Calculated properties

Within HSE06, SrTe3 (P-421m) (at 0.5 GPa) is found to have a lattice parameter a of 7.833 Å, a cell length c of 4.254 Å, a volumetric mass density of 5.985 g/cm^3, an average nearest-neighbor distance of 2.966 Å, a distance from strontium to the closest atom in its first coordination shell of 3.513 Å and a longest Sr–X distance (X = first-shell neighbor) of 4.254 Å.
Within sX-LDA, body-centered cubic Ag3PO4 (-0.8% uniaxial strain along [001]) is found to have a lowest photon energy hν with α ≥ 10 μm⁻¹ of 4.958 eV, a R at 589 nm of 10.21 %, a refractive index at 589 nm of 1.938, an extinction coefficient at 589 nm of 0.021, a refractive index at 193 nm of 2.329 and an extinction coefficient at 193 nm of 0.480. Experimentally, unstrained Ag3PO4 (cubic H2_1, P-43n) has a refractive index of 1.975 (at 589 nm).
CaOF (C2/m, #12) (+3.6% biaxial strain in the (001) plane) was studied in r2SCAN+rVV10, where its volume per atom equals 13.4 Å3/atom.
Within TPSS, Ge2H6O2S (Cmcm) is found to have a hole effective mass (harmonic mean over directions) of 1.615 mₑ.
Within MACE-MPA-0 (machine-learned potential), Nb4O5 (I4/m, #87) is found to have an E_f of -2.05 eV/atom.
Within PBEsol, Cu2B2S3Se (P1) is found to have an E_f of -0.34 eV/atom.
Ni5Co4Mo3 (P4/mmm, #123) (-0.75% uniaxial strain along [110]) was studied in PET-OMat-S (machine-learned potential), where its energy relative to the unstrained structure equals 0.545 meV/atom and its uniaxial stress σ (positive in tension) equals -2.009 GPa.
Within r2SCAN+D3(BJ), TiSHBr (R3m, #160) is found to have a lowest photon energy hν with α ≥ 10 μm⁻¹ of 1.613 eV, a R at 589 nm of 28.89 %, a refractive index at 589 nm of 3.257, an extinction coefficient at 589 nm of 0.448, a refractive index at 193 nm of 1.453 and an extinction coefficient at 193 nm of 1.448.
NbTlBa2O6 (C2/m, #12) was studied in revTPSS (remark: doubtful: it includes the strain energy of another functional's geometry), where its E_f equals -2.40 eV/atom.
Within PET-MAD-S 1.6 (machine-learned potential), C54 TiGe2 (+1.5% uniaxial strain along [010]) is found to have a volume per atom of 16.1 Å3/atom. In the lab, unstrained TiGe2 (Fddd) shows a volume of 15.97 Å³/atom (diffraction).
Ni2WMoTi4 (P4/mmm, #123) was studied in r2SCAN, where its N(E) within ~0.2 eV of EF equals 0.884 states/eV per atom, its isotropic shear modulus μ (Hill approximation) equals 55.77 GPa, its VRH-averaged elastic modulus E equals 151.3 GPa, its elastic constant C11 equals 263.3 GPa, its elastic constant C12 equals 160.3 GPa and its elastic constant C13 equals 113.1 GPa.
Within r2SCAN, NiCoSi4 (Pmmn, #59) (-3% biaxial strain in the (100) plane) is found to have a N(E) within ~0.4 eV of EF of 0.176 states/eV per atom, an energy relative to the unstrained structure of 27.57 meV/atom and a mean in-plane stress (negative in compression) of -12.53 GPa.
Within HSE12s, wurtzite InSb (P63mc) (+2.4% uniaxial strain along [0001]) (remark: doubtful: the k-mesh, or the interpolation on it, may be too coarse) is found to have a volume per atom of 35.3 Å3/atom. Experimentally, unstrained InSb (F-43m) has a volume of 34.12 Å³/atom (diffraction).
Within MACE-MPA-0 (machine-learned potential), hexagonal LiIO3 (-1% uniaxial strain along [0001]) is found to have an energy relative to the unstrained structure of 0.191 meV/atom and a uniaxial stress σ (positive in tension) of -0.453 GPa.
Y8Te3 (C2/m, #12) (+2% biaxial strain in the (100) plane) was studied in PET-OMAD-S (machine-learned potential), where its energy relative to the unstrained structure equals 6.708 meV/atom and its mean in-plane stress (negative in compression) equals 1.802 GPa.
AlGa4In3P8 (Pm, #6) (+2.25% shear strain between [100] and [010]) was studied in r2SCAN, where its effective mass of electrons equals 0.15 mₑ.
C2F6Hg2O6S2 (P-1, #2) was studied in SevenNet-0+D3(BJ) (machine-learned potential) (remark: without LO-TO splitting), where its ω_max(Γ) equals 1169 cm-1.
LiCuPb2Cl6 (R3) was studied in r2SCAN, where its effective mass of electrons equals 1.06 mₑ.
Within PET-OMat-S (machine-learned potential), HgPbSi2P4 (I-4, #82) (remark: doubtful: it relaxed to a cell whose proportions differ from the given one's by over 8%; without LO-TO splitting) is found to have an ω_max(Γ) of 454 cm-1.
Within PBEsol, SnCaCl6 (R-3, #148) (on the lattice of CaTiCl6) is found to have a bulk modulus B0 of 30 GPa.
Within PBEsol, Ir3Cr (P63/mmc, #194) is found to have a N(E) within ~0.2 eV of EF of 0.790 states/eV per atom, a spin polarization around the Fermi energy of 22.68 %, a maximum local spin moment of 0.617 μB, a MCA energy (positive for easy-axis anisotropy) of -0.089 meV/atom, a uniaxial magnetocrystalline anisotropy constant Ku (positive for easy axis) of -1.066 MJ/m³ and an atomic orbital magnetic moment (most magnetic element) of 0.045 μB.
V3TaTi2C4 (P-3m1, #164) (at 8 GPa) was studied in HSE06, where its N(E) within ~0.2 eV of EF equals 0.302 states/eV per atom, its spin polarization around the Fermi energy equals 13.71 % and its maximum local spin moment equals 0.922 μB.
Within PET-OMat-S (machine-learned potential), Cu2USi2 (P4/nmm, #129) is found to have a frequency of the lowest Γ-point optical mode (negative values denote imaginary frequencies) of 47.97 cm-1.
Within r2SCAN+D4, C8H12S4 (P-1) (remark: doubtful) is found to have a hole effective mass (harmonic mean over directions) of 2.216 mₑ.